DFT results

Task: estimate the SevenNet-l3i5 (machine-learned potential) result for BaSrCa2As2O [I4mm].
Answer: second-order elastic constant C44 21.35 GPa, Voigt-Reuss-Hill Poisson ratio ν_VRH 0.257, polycrystalline longitudinal sound velocity 4.386 km/s, transverse acoustic velocity v_T in polycrystalline form 2.508 km/s and θ_D^el 279.2 K

Task: estimate the revTPSS result for Ba2MgSeO6 [Fm-3m, #225].
Answer: computed minimum vertical band gap 0.939 eV

Q: What does MS0 give for Au6InSb [Pmm2] (remark: doubtful: the k-mesh, or the interpolation on it, may be too coarse)?
A: The DOS within ~0.2 eV of E_F is 0.298 states/eV per atom.

Task: estimate the HSE12s result for C17H10N5O8Te4 [P-1, #2].
Answer: computed electronic band gap 0.97 eV

Task: estimate the r2SCAN result for Ag5FCl4 [I4/mmm, #139].
Answer: mean atomic volume 21.3 Å³ per atom

Q: What does HSE06 give for Co3PtGe4 [C2/m, #12]?
A: The computed electronic band gap is 0.00 eV.

Q: What does r2SCAN+D3(BJ) give for LaZnPTe [R-3m, #166]?
A: The D_calc is 5.466 g/cm³, the avg. NN distance r_NN is 2.760 Å, the cell length a is 4.256 Å, the lattice constant c is 42.16 Å and the ⟨d⟩ from the La site to its 6 NNs is 3.105 Å.

Q: What does AM05 give for CoSnF6 [R-3]?
A: The magnetization M is 0.38 μB per atom.

Task: estimate the LDA result for Al3AsS3 [Cm, #8].
Answer: computed minimum vertical band gap 1.318 eV

Q: What does LDA give for V5RhIn2 [P-4m2, #115]?
A: The computed electronic band gap is 0.00 eV.

Task: estimate the PBEsol result for Co4Ga3Ge [R-3m, #166] (remark: without LO-TO splitting).
Answer: highest Γ-point phonon frequency 242 1/cm

Task: estimate the HSE06 result for Mg12Zn2In3Ga [P-6] (+3% biaxial strain in the (10-10) plane).
Answer: computed electronic band gap 0.00 eV

Q: What does HSE06 give for Li2HgSnSSe3 [Cm, #8]?
A: The computed minimum vertical band gap is 1.881 eV and the orientationally averaged effective hole mass (harmonic average) is 0.457 m_0.

Task: estimate the r2SCAN result for Co2IrPd [P21/m, #11].
Answer: magnetization M 1.23 μB per atom

Task: estimate the HSE06 result for wurtzite-stannite Cu2ZnGeS4 [Pmn21] (+1.6% uniaxial strain along [010], other dimensions held).
Answer: computed minimum vertical band gap 1.788 eV
In experiments on unstrained Cu2ZnGeS4 (Pmn21), the smallest direct gap is 2.38 eV (300 K, electrolyte electroreflectance).

Task: estimate the PBEsol+DMFT result for ZrRuSi [P-62m, #189].
Answer: long-time d-shell moment in the paramagnet (maximum over sites) 0.066 Bohr magnetons, max. d-shell μ_inst 1.482 Bohr magnetons and quasiparticle mass renormalisation 1.081

Task: estimate the PBEsol result for CrNi [Pm-3m].
Answer: magnetization M 0.00 μB per atom

Q: What does LDA give for CH2ClI [Pna21, #33] ((001) in-plane biaxial strain of +0.5%)?
A: The orientationally averaged effective hole mass (harmonic average) is 2.958 m_0.

Task: estimate the LDA result for fcc Ar [Fm-3m].
Answer: structural energy difference ΔE relative to the hcp phase 0.01 meV/atom

Task: estimate the LDA result for Mg2AlSi2 [Immm, #71] (+0.8% [010] uniaxial strain).
Answer: DOS within ~0.2 eV of E_F 0.324 states/eV per atom, total energy per atom referenced to zero strain 0.738 meV/atom and uniaxial stress (tension positive) 1.423 GPa

Q: What does HSE06 give for BaCa5ZrO8 [Immm, #71] (keeping the BaSr5ZrO8 lattice)?
A: The computed electronic band gap is 4.66 eV.

Task: estimate the PBEsol result for Pd4Ag2MgZn [P4/mmm].
Answer: formation energy -0.38 eV per atom

Task: estimate the LDA result for Zn2Ga3AlIn2 [Immm].
Answer: mean atomic volume 18.1 Å³ per atom

Q: What does PBE0 give for Sr2FeCuO4 [C2/m, #12] (at 4.5 GPa)?
A: The magnetization M is 0.00 μB per atom.